Computed values

We ran PET-OMat-S (machine-learned potential) on Mg2ZnO3 in P-3m1 (+1% biaxial strain in the (0001) plane) and found that its average volume per atom is 10.0 Å3/atom.

We ran GW (G0W0 from LDA) on AgScF4 in P4/mmm (P = 16 GPa) and found that its computed direct gap E_g,dir is 4.808 eV.

We ran LDA on MnFeB8 in P2/m and found that its net magnetic moment μ is 0.04 μB/atom.

When Cs2Pt3S2Se2 in Fmm2 (+2% biaxial (001) strain at constant perpendicular cell length) is calculated with PBE, the computed direct gap E_g,dir is 1.516 eV.

When a two-dimensional crystal of VSeTe is calculated with PBEsol, the VBM depth below vacuum is 5.30 eV.

We ran PBE0 on ZrO2 (zirconia) in I41/amd (using the TiO2 cell parameters) and found that its computed band gap E_g is 6.45 eV. In experiments on unstrained ZrO2 (P21/c), the band gap is 5.3 eV.

We ran TPSS on AlVGe2 in R3m (remark: doubtful: it includes the strain energy of another functional's geometry) and found that its enthalpy of formation is 0.38 eV atom⁻¹.

When EuBi3 in P4/mmm is calculated with LDA (remark: doubtful), the density of states within about 0.4 eV of the Fermi energy is 0.562 states/eV per atom.

When WMoSe2Te2 in P-6m2 is calculated with r2SCAN+D3(BJ), the D_calc is 8.394 g cm⁻³, the average nearest-neighbor distance ⟨d_NN⟩ is 2.626 Å, the lattice parameter a is 3.408 Å, the lattice constant c is 13.62 Å and the average of the 6 shortest interatomic distances from the Mo site is 2.697 Å.

When Bi2RuAlO6 in Pmm2 (using the Bi2RuFeO6 cell parameters) is calculated with PBE, the average nearest-neighbor distance ⟨d_NN⟩ is 1.991 Å and the average of the 5 shortest interatomic distances from the Al site is 1.912 Å.

We ran PBE on YGe2NbO8 in I-4 and found that its C33 is 232.4 GPa, its C44 is 47.04 GPa, its Hill-averaged Poisson ratio is 0.332, its aggregate compressional wave velocity V_P is 6.878 km/s, its v_t (polycrystal) is 3.447 km/s and its Debye temperature from elastic constants is 517.4 K.

When ordered Hf0.5Ti0.5Ge in Pmmn is calculated with PBE, the lattice parameter a is 3.819 Å, the lattice parameter b is 7.553 Å, the lattice constant c is 4.899 Å, the D_calc is 8.734 g cm⁻³ and the average nearest-neighbor distance ⟨d_NN⟩ is 2.670 Å.

When a two-dimensional crystal of Bi2InSbSe6 is calculated with HSE06@PBE (remark: doubtful), the electron affinity (EA) is 4.59 eV.

When Mg4Co7As6 in Im-3m is calculated with PBE, the average volume per atom is 13.8 Å3/atom.

When TiBiFe2O6 in R3 is calculated with PBE (remark: not the ground state), the density of states within about 0.2 eV of the Fermi energy is 0.560 states/eV per atom, the spin polarisation of the electronic states near the Fermi level is -99.98 % and the largest single-site spin moment (m_max) is 3.485 Bohr magnetons.

When 1T-hafnium diselenide in P-3m1 is calculated with HSE06, the computed band gap E_g is 1.15 eV. When it is measured, the band gap is 1.13 eV.

When cubic hafnium oxide in Fm-3m (P = 3 GPa) is calculated with HSE06, the computed band gap E_g is 5.45 eV. Experiment gives HfO2 (phase not stated) at ambient pressure a band gap of 6.07 eV.

When a two-dimensional crystal of MoSSe is calculated with TPSS (remark: doubtful), the VBM depth below vacuum is 5.33 eV.

We ran PBEsol on Ta3MoS8 in Immm (at 20 GPa) and found that its average volume per atom is 17.1 Å3/atom.

We ran SevenNet-0+D3(BJ) (machine-learned potential) on Hg3PO4I in P213 and found that its C11 is 41.54 GPa, its C12 is 48.99 GPa and its C44 is 5.14 GPa.

When Y2Re4SiGeC2 in Amm2 (+0.8% biaxial strain in the (001) plane) is calculated with PBEsol, the maximum first-shell Ge–neighbour separation r_max is 2.531 Å and the out-of-plane strain ε_⊥ for the (001) orientation is -0.683 %.

When a two-dimensional crystal of As2S3 (arsenic trisulfide) is calculated with HSE06@PBE, the electron affinity (EA) is 4.31 eV.

When K2SeO in P63mc is calculated with LDA, the hole effective mass (harmonic mean over directions) is 1.016 m_0.

We ran revPBE on ScAlO3 (scandium aluminate) in R3c (remark: doubtful: it includes the strain energy of another functional's geometry) and found that its enthalpy of formation is -3.01 eV atom⁻¹.

We ran PBEsol on SnSi3C4 in P-43m (+0.5% biaxial strain in the (111) plane) and found that its hole effective mass (harmonic mean over directions) is 0.597 m_0, its strain energy is 0.858 meV per atom and its avg. in-plane stress (+ = tension) is 2.442 GPa.

We ran LAK on Zr6NiTe2 in P-62m and found that its density of states within about 0.2 eV of the Fermi energy is 0.495 states/eV per atom.

We ran PBE on a two-dimensional crystal of BiSb3Se2Te4 and found that its electron affinity (EA) is 4.34 eV.

When Gd6Pt13Ga4 in Im-3m is calculated with PBE+U, the enthalpy of formation is -1.04 eV atom⁻¹.

When ScGa2Y3N6 in C2/m is calculated with PBEsol, the hole effective mass (harmonic mean over directions) is 0.452 m_0, the Hill shear modulus is 68.66 GPa, the Young's modulus (Voigt–Reuss–Hill average) is 183.0 GPa, the Hill-averaged Poisson ratio is 0.333 and the aggregate compressional wave velocity V_P is 6.718 km/s.

We ran PBEsol on Au3PS3 in R3c (on the lattice of Ag3PS3) and found that its computed band gap E_g is 1.28 eV.

When HfSi2C3 in P3m1 is calculated with PBE, the D_calc is 6.090 g cm⁻³, the average nearest-neighbor distance ⟨d_NN⟩ is 1.953 Å, the lattice parameter a is 3.242 Å, the lattice constant c is 16.22 Å and the average of the 4 shortest interatomic distances from the Hf site is 2.115 Å.

We ran PET-OMAD-S (machine-learned potential) on Au5Bi in R32 and found that its average volume per atom is 18.7 Å3/atom.